| Formula | Symmetry | System | Functional | Remark | Vacuum work function [eV] | experiment |
|---|---|---|---|---|---|---|
| NbSiAs | - | (100) film, about 10 Å thick, with Sn for the outermost As | r²SCAN | - | 4.42 | - |
| IrPd$_2$Rh(010) surface | No. 12 | d$_{slab}$ = 8.1 Å | LDA | - | 4.91 | - |
| FeB-type hafnium monosilicide(100) surface | - | d$_{slab}$ = 6.9 Å | PBEsol | - | 2.57 | - |
| GeNiPtSi(010) surface | No. 26 | d$_{slab}$ = 5.9 Å | PBEsol | - | 4.80 | - |
| rock-salt ZrN | Fm-3m | (110) surface, 14.5 Å film | r²SCAN | - | 2.77 | ZrN (Fm-3m): work function = 3.9 eV |
| cobalt distannide (CoSn$_2$) | No. 140 | (101)-oriented surface, d$_{slab}$ = 8.2 Å | r²SCAN | - | 4.37 | - |
| ordered In$_{0.75}$Ga$_{0.25}$Se | - | tin substituting for indium (site 3 of 3) in a sheet, Sn doping level: 16.7% | PBE | - | 4.22 | - |
| β-SrSi2 | I41/amd | (110) surface, 7.9 Å film | PBE+D3 | - | 3.50 | - |
| rutile VO2 | P42/mnm | (001) surface, 5.6 Å film | AM05 | - | 4.65 | VO2 (P21/c): work function = 4.81 eV |
| β-diantimony tetroxide(001) surface | - | d$_{slab}$ = 3.9 Å | LDA | - | 6.32 | - |
| SeTeTi | - | two-dimensional crystal | PBE | doubtful | 4.70 | - |
| TiVGeSi3 | C2 | (100) surface, 8.2 Å film | PBE | - | 4.12 | - |
| HfNbSe$_4$ | - | bromine substituting for selenium (next to 1 Hf and 2 Nb) in a sheet, Br doping level: 12.5% | r²SCAN | doubtful: the cells may differ in a second way, such as a distortion that only some of them made, so their differences needn't come from the stated change | 5.27 | - |
| rock-salt tantalum monocarbide(001) surface | No. 225 | d$_{slab}$ = 6.7 Å | PBE | - | 3.52 | work function = 4.3 eV ((001) face, experiment quoted from Aizawa) |
| Pd | Fm-3m | (110) surface, 9.6 Å film | PBE+rVV10L | - | 4.99 | work function = 5.2 eV ((110) face) |
| fluorite-type scandium dihydride(110) surface | - | d$_{slab}$ = 10.0 Å | r²SCAN | - | 2.10 | - |
| indium (In) | No. 194 | (10$\bar{1}$0)-oriented surface, d$_{slab}$ = 11.6 Å | PBEsol | - | 3.89 | In (tetragonal, I4/mmm): work function = 4.12 eV |
| B20 chromium monosilicide(001) surface | - | d$_{slab}$ = 6.8 Å | PBEsol | doubtful | 4.46 | CrSi (P213): work function = 3.47 eV (298 K) |
| face-centered cubic aluminum(111) surface | - | d$_{slab}$ = 11.5 Å | rSCAN | - | 4.21 | work function = 4.3 eV (single crystal, (111) face) |
| TiSi2-type titanium digermanide(001) surface | - | d$_{slab}$ = 11.0 Å | PBE | - | 4.09 | - |
| CoGeNiSi(110) surface | No. 25 | d$_{slab}$ = 4.4 Å | PBEsol | - | 4.95 | - |
| gallium antimonide (GaSb) | No. 119 | (100)-oriented surface, d$_{slab}$ = 8.2 Å | PBEsol | - | 4.49 | GaSb (F-43m): work function = 4 eV (single crystal, (100) face, p-type) |
| trigonal Te | P3121 | (10-11) surface, 5.3 Å film | revPBE | - | 4.97 | Te (P3121): work function = 4.73 eV (approximate, photoelectric threshold) |
| face-centered cubic ruthenium metal(001) surface | - | d$_{slab}$ = 9.4 Å | PBE | - | 4.85 | Ru (P63/mmc): work function = 5.52 eV ((001) face) |
| Cu$_2$Si$_2$Th(100) surface | No. 139 | d$_{slab}$ = 8.2 Å | PBEsol | - | 4.11 | - |
| Al$_4$CuPt(100) surface | No. 97 | d$_{slab}$ = 9.2 Å | r²SCAN | - | 4.27 | - |
| GeTiW(10$\bar{1}$0) surface | No. 189 | d$_{slab}$ = 6.1 Å | PBE | - | 4.25 | - |
| AuCuSb | Pmm2 | (010) surface, 6.3 Å film | LDA | - | 4.71 | - |
| SeTe(001) surface | No. 123 | d$_{slab}$ = 9.4 Å | PBEsol | - | 4.39 | - |
| GeMoSi$_3$W(010) surface | No. 38 | d$_{slab}$ = 9.1 Å | LDA | - | 4.57 | - |
| In2SbI | - | Se substituting for I in a sheet, 25% Se | r²SCAN | doubtful | 4.74 | - |
| AgLi(001) surface | No. 141 | d$_{slab}$ = 4.5 Å | PBE | - | 3.32 | - |